Simulation summary

Within r2SCAN+rVV10, an InCrO3(100) slab (Pnma) (10.7 Å thick) (remark: not the ground state; doubtful: it includes the strain energy of another functional's geometry) is found to have a surface energy of 2.0 J/m².
Within HSE06, Ca12SnSi3O4 (Im-3m) is found to have an energy at which optical absorption first reaches 10 per micrometre of 0.692 eV, a reflectivity at 589 nm of 32.54 %, a real refractive index (589 nm) of 2.925, an extinction coefficient k at 589 nm of 1.392, a real refractive index (193 nm) of 1.049 and an extinction coefficient k at 193 nm of 1.513.
Within HISS, the (100) surface of Pb5Se2Te3 (Immm) (4.4 Å film) (remark: doubtful: the cells may differ in a second way, such as a distortion that only some of them made, so their differences needn't come from the stated change) is found to have an electron affinity (EA) of 3.4 eV.
GaSn2Bi (I-42d) was studied in r2SCAN, where its c33 equals 63.00 GPa, its c44 equals 26.72 GPa, its Voigt-Reuss-Hill Poisson ratio ν_VRH equals 0.282, its longitudinal sound velocity vl (polycrystalline) equals 3.331 km s⁻¹, its speed of sound (shear waves, polycrystal) equals 1.837 km s⁻¹ and its Debye temperature from elastic wave velocities equals 188.4 K.
Within HSE06, a (111) slab of K2VBr6 (~12 Å thick, indexed on the ordered crystal's axes, outermost K replaced by Cs) is found to have an E_vac − E_VBM of 6.5 eV.
A neutral native silver interstitial in KAgCl3 (C2/c) (calculated in a cell of 30 atoms) was studied in r2SCAN+D3(BJ)-ATM, where its highest spin magnetic moment among all atomic sites equals 0.144 μB.
Within r2SCAN, a rhombohedral lanthanum cobalt manganite(11-20) slab (10.9 Å thick) is found to have a surface energy of 1.0 J/m².
Within PBEsol, a sulfur-on-oxygen substitution (next to 1 Ga and 2 Ta) in wolframite-type gallium tantalate (x_S = 6.25%) is found to have a computed widest DOS gap near the Fermi level EF of 2.199 eV and a computed HOMO-LUMO gap of 2.199 eV. Measurements on undoped GaTaO4 (P2/c) find a band gap of 4.61 eV (powder, diffuse reflectance).
The (101) surface of MnAl (P4/mmm) (12.8 Å film) was studied in PBEsol, where its electron work function equals 4.7 eV.
Within PBEsol, Sn3Ge4 (R-3m) (remark: doubtful: it relaxed to a cell whose proportions differ from the given one's by over 8%) is found to have an average DOS within approximately ±0.4 eV of the Fermi level of 0.077 states/eV per atom.
Within r2SCAN+D3(BJ), a two-dimensional (2D) nanosheet of NbSn2S6 (P-31m) (1-layer) is found to have a cleavage energy Ecl of 0.3 J/m².
Within PBEsol, neutral interstitial hydrogen in BaAu4In6 (P-6m2) (33-atom cell, μi = μi(pure element)) is found to have an energy of formation of 0.5 eV.
Within PBEsol, Mn2CoPd3Ni9 (Cm) is found to have an atomic volume of 12 Å³/atom.
Within HISS, SrSn2Te3 (C2/m) is found to have a computed band gap Eg of 1.1 eV.
Fe substituting for Pt in Ir3Pt (P4/mmm) (1 in 8) was studied in LDA, where its average DOS within approximately ±0.4 eV of the Fermi level equals 1.048 states/eV per atom, its spin polarization near the Fermi level equals 1.26 %, its total spin moment per cell equals 3.025 μB and its highest spin magnetic moment among all atomic sites equals 2.834 μB.
Within PET-OMat-S (machine-learned potential), FeIrPt6 (I4/mmm) (remark: without LO-TO splitting) is found to have a top zone-centre optical mode of 209 cm⁻¹.
Within HSE06, a neutral As vacancy (site 2 of 2) in In4PAs3 (R-3m) (32-atom cell) (remark: doubtful) is found to have an average DOS within approximately ±0.4 eV of the Fermi level of 0.299 states/eV per atom.
Within DD-RSH-CAM, ZrSe3 (P21/m) is found to have a computed widest DOS gap near the Fermi level EF of 1.254 eV and a computed HOMO-LUMO gap of 1.254 eV. In experiments on ZrSe3 (P21/m), the band gap is 1.1 eV (single crystal, 295 K, optical absorption).
Within r2SCAN, a hafnium-on-vanadium substitution in C15 Laves phase TaV2 (1 out of 16) is found to have an average DOS within approximately ±0.4 eV of the Fermi level of 1.240 states/eV per atom.
Nb4IrRhAl6 (P-3m1) was studied in LDA (remark: doubtful: it includes the strain energy of another functional's geometry), where its excess enthalpy over a mechanical mixture of P63/mmc Nb2IrAl3 and P63/mmc Nb2RhAl3 equals 0.308 meV per atom.
A neutral vacancy on the iridium sublattice (site 2 of 3) in Sr2Ir5Ge4 (Fmmm) (33-atom cell, μi = μi(pure element)) was studied in r2SCAN, where its energy of formation equals 1.0 eV.
RhCo (P3m1) was studied in PET-OMat-S (machine-learned potential), where its E_form equals 0.1 eV/atom.
Within PBEsol, a vanadium-on-tellurium substitution in Sc2MnTeO8 (Cmmm) (1 out of 4) is found to have a highest spin magnetic moment among all atomic sites of 2.422 μB.
Within LDA, a Sc4SbTe3(100) slab (I4/mmm) (11.6 Å thick) is found to have an average DOS within approximately ±0.2 eV of the Fermi level of 0.723 states/eV per atom.